{"formula": "ZnS", "sg": "P63/mmc, No. 194", "xc": "LDA", "remark": "doubtful: it includes the strain energy of another functional's geometry", "energy relative to the P63mc (form 1) structure [meV/atom]": 298.4}
{"formula": "ZrMoPd6", "sg": "Pmm2, No. 25", "xc": "SevenNet-l3i5 (machine-learned potential)", "volume [Å³ per atom]": 16.0}
{"formula": "Na2As2SnS6", "sg": "P-3", "xc": "r2SCAN", "computed band gap [eV]": 1.28}
{"formula": "NiBNP", "sg": "P-6m2, No. 187", "case": "-1.2% (0001) biaxial strain", "xc": "LDA", "remark": "doubtful", "mean Fermi velocity [10⁵ m/s]": 2.920}
{"formula": "InScAlN3", "sg": "P3m1, No. 156", "xc": "WC", "remark": "doubtful: it includes the strain energy of another functional's geometry", "energy of formation [eV per atom]": -1.19}
{"formula": "Li4SrSe2I2", "sg": "P4/mmm, No. 123", "case": "under +4.5% shear between [001] and [100]", "xc": "GW (G0W0 from PBE)", "computed smallest direct gap [eV]": 3.839}
{"formula": "ordered Ba0.5Sr0.5TiO3", "sg": "Pm, No. 6", "case": "under biaxial strain of +2.4% in the (100) plane, other dimensions fixed", "xc": "TPSS", "mean electron mass [electron masses]": 0.70}
{"formula": "Cu5FeSe6", "sg": "P3m1, No. 156", "case": "under biaxial strain of +3% in the (0001) plane, other dimensions fixed", "xc": "PBEsol", "net moment [μB per atom]": 0.23}
{"formula": "Ba3ZrTi2Se9", "sg": "P4mm, No. 99", "case": "+1.2% (100) biaxial strain", "xc": "PBE", "density of states within about 0.4 eV of the Fermi level [states/eV per atom]": 0.249}
{"formula": "CsW3O9", "sg": "P6/mmm, No. 191", "case": "under uniaxial strain of -0.5% in the [0001] direction", "xc": "PBEsol", "computed band gap [eV]": 0.00}
{"formula": "PbSi4C3Ge2", "sg": "P3m1, No. 156", "xc": "PET-OMAD-S (machine-learned potential)", "remark": "doubtful: it includes the strain energy of another functional's geometry", "energy of formation [eV per atom]": 0.14}
{"formula": "SrPbTi2O6", "sg": "P4/mmm, No. 123", "case": "+0.75% (001) biaxial strain", "xc": "PET-MAD-S 1.6 (machine-learned potential)", "lowest optical phonon at the zone centre (negative if imaginary) [cm⁻¹]": -170.0}
{"formula": "HfSn3O8", "sg": "Cmmm", "case": "at 4.5 GPa", "xc": "LDA", "computed smallest direct gap [eV]": 1.184}
{"formula": "H2FeO2", "case": "two-dimensional crystal", "xc": "HSE06", "electron affinity [eV]": 1.06}
{"formula": "TiSn3S8", "sg": "Pm, No. 6", "xc": "LDA", "volume [Å³ per atom]": 20.6}
{"formula": "ordered W0.5Mo0.5N", "sg": "Cc, No. 9", "xc": "PBEsol", "volume [Å³ per atom]": 9.9}
{"formula": "ScSbGe2Te2", "sg": "P4mm, No. 99", "xc": "PBE", "density of states within about 0.2 eV of the Fermi level [states/eV per atom]": 0.549}
{"formula": "rhombohedral Sb", "sg": "R-3m", "case": "+0.5% uniaxial strain along [11-20]", "xc": "PBEsol+SOC", "remark": "doubtful", "density of states within about 0.2 eV of the Fermi level [states/eV per atom]": 0.082}
{"formula": "matlockite (PbFCl)", "sg": "P4/nmm", "case": "-1% biaxial strain in the (100) plane", "xc": "LDA", "computed smallest direct gap [eV]": 3.096, "experiment": "unstrained PbFCl (P4/nmm): optical gap 4.59 eV (single crystal, transmission edge)"}
{"formula": "TiNbSi2", "sg": "Pmmm, No. 47", "case": "under uniaxial strain of -1.5% in the [010] direction", "xc": "PBE", "volume [Å³ per atom]": 15.3}
{"formula": "NiRu", "sg": "R-3m", "case": "on the lattice of NiCu", "xc": "LDA", "remark": "doubtful", "net moment [μB per atom]": 0.00}
{"formula": "Ti4Pt3NiSi8", "sg": "Pm, No. 6", "case": "under uniaxial strain of +2% in the [001] direction", "xc": "PBE", "lattice constant a [Å]": 5.753, "lattice constant b [Å]": 3.602, "lattice constant c [Å]": 11.95, "density [g/cm³]": 7.127, "mean distance to the nearest neighbour [Å]": 2.448, "shortest distance from Pt to its first shell of neighbours [Å]": 2.408}
{"formula": "Heusler TiCo2Sn", "case": "at 1.5 GPa", "xc": "LAK", "mean Fermi velocity [10⁵ m/s]": 4.534, "largest spin moment on one atom [μB]": 1.389, "experiment": "TiCo2Sn (Fm-3m) at ambient pressure: ordered moment 1.03 μB (for Co, Moment per Co)"}
{"formula": "Pt2Ge", "sg": "P63/mmc, No. 194", "xc": "MACE-MPA-0 (machine-learned potential)", "volume [Å³ per atom]": 15.7}
{"formula": "NaMgSb", "sg": "P4/nmm, No. 129", "xc": "PBEsol", "volume [Å³ per atom]": 27.0, "experiment": "volume 27.57 Å³/atom (diffraction)"}
{"formula": "CdZnPt2F12", "sg": "P-1", "xc": "PBE", "lattice constant a [Å]": 5.201, "lattice constant b [Å]": 5.596, "lattice constant c [Å]": 9.200, "density [g/cm³]": 5.836, "mean distance to the nearest neighbour [Å]": 1.990, "shortest distance from Cd to its first shell of neighbours [Å]": 2.250}
{"formula": "RbAuO2", "sg": "Cmcm", "case": "on the lattice of CsAuO2", "xc": "PBEsol", "mean distance to the nearest neighbour [Å]": 2.223, "mean distance from the Rb site to its 9 nearest neighbours [Å]": 3.252}
{"formula": "In3Na5O4", "sg": "Pmm2, No. 25", "case": "under uniaxial strain of -1% in the [010] direction", "xc": "revPBE", "volume [Å³ per atom]": 19.6}
{"formula": "Ce2NbVO8", "sg": "I-4, No. 82", "xc": "PBEsol", "volume [Å³ per atom]": 12.8}
{"formula": "NaLiSn4As4", "sg": "P2/m", "case": "+0.8% biaxial strain in the (001) plane", "xc": "r2SCAN", "lattice constant a [Å]": 7.025, "lattice constant b [Å]": 4.030, "lattice constant c [Å]": 9.180, "density [g/cm³]": 5.291, "mean distance to the nearest neighbour [Å]": 2.750, "shortest distance from As to its first shell of neighbours [Å]": 2.689}
{"formula": "HfCd2", "sg": "Fd-3m, No. 227", "xc": "PBEsol", "mean distance to the nearest neighbour [Å]": 2.936, "lattice constant a [Å]": 7.853, "mean distance from the Cd site to its 6 nearest neighbours [Å]": 2.776}
{"formula": "ordered Sn0.5Si0.5Se2", "sg": "Cmmm, No. 65", "xc": "MACE-MPA-0 (machine-learned potential)", "energy of formation [eV per atom]": -0.08}